DFT results

Y2PrSr2As4Br (space group R-3m), temperature: 300, mass of: Y, mass: 167.0 / Boltzmann equation in r²SCAN+rVV10, with Y's mass set to 167 / coherence fraction κ_C/(κ_P + κ_C) at room temperature from r2SCAN BTE calculations with one element's mass modified 2.90 % / four-phonon contribution to the total scattering rate of heat-carrying phonons at room temperature with one element's mass modified (BTE, r2SCAN) 12.6 % / phonon MFP at 50% κ_L accumulation at room temperature from the r2SCAN BTE with the atomic mass of one element modified 23.1 nm / a-axis lattice thermal conductivity κ_lat at room temperature with mass substitution on one element (r2SCAN, phonon BTE) 5.05 W/m·K / b-axis lattice thermal conductivity at room temperature (BTE, r2SCAN) with the atomic mass of one element changed 5.05 W/m·K / phonon thermal conductivity in the c direction at room temperature from the BTE with r2SCAN force constants and one element assigned a different mass 1.97 W/m·K
GaZnLiAs2 (space group Fdd2) / r²SCAN / magnetic moment per atom 0.00 Bohr magnetons per atom
Ge3W4S11 (space group P-3), start: r²SCAN, carriers: holes / G₀W₀@r²SCAN (remark: or more) / m_h* (G0W0, heaviest direction) 50 m_0
zircon-type hafnium silicate, temperature: 300 / Boltzmann equation in PET-MAD, on a structure that the potential relaxed and DFT didn't / relative coherence contribution to the lattice thermal conductivity at room temperature (BTE, machine-learned potential) 1.86 % / τ_4ph⁻¹/τ_tot⁻¹ for heat-carrying phonons at room temperature (machine-learned potential, Boltzmann equation) 3.9 % / Λ_50 at room temperature (phonon BTE, MLIP) 87.3 nm / κ_L along a at room temperature (MLIP, BTE) 18.69 W/m·K / lattice thermal conductivity along the b axis at room temperature from the Boltzmann transport equation with a machine-learning potential 18.69 W/m·K / lattice contribution to the c-axis thermal conductivity at room temperature from Boltzmann transport theory with a machine learning potential (MLP) 26.62 W/m·K; vs measured: thermal conductivity 13.3 W/(m K) (polycrystal, 97.6% dense, 303 K, laser flash and hot disk)
GaNaTe2 (space group I4/mcm), temperature: 300, mass of: Na, mass: 108.0 / Boltzmann equation in r²SCAN+rVV10, with Na's mass set to 108 / coherence fraction κ_C/(κ_P + κ_C) at room temperature from r2SCAN BTE calculations with one element's mass modified 11.67 % / four-phonon contribution to the total scattering rate of heat-carrying phonons at room temperature with one element's mass modified (BTE, r2SCAN) 32.2 % / phonon MFP at 50% κ_L accumulation at room temperature from the r2SCAN BTE with the atomic mass of one element modified 4.0 nm / a-axis lattice thermal conductivity κ_lat at room temperature with mass substitution on one element (r2SCAN, phonon BTE) 0.36 W/m·K / b-axis lattice thermal conductivity at room temperature (BTE, r2SCAN) with the atomic mass of one element changed 0.36 W/m·K / phonon thermal conductivity in the c direction at room temperature from the BTE with r2SCAN force constants and one element assigned a different mass 1.49 W/m·K
Cd8Te7Se (space group F-43m) / strained cells' stresses (r²SCAN+rVV10) / longitudinal modulus C_L as entered in AMSET 63 GPa
Sc2Zn2O5(01-12) (space group R3m) / r²SCAN / surface energy γ 1.18 J/m2
TaYB4(11-24) (space group P6/mmm) / r²SCAN / work function Φ 3.53 eV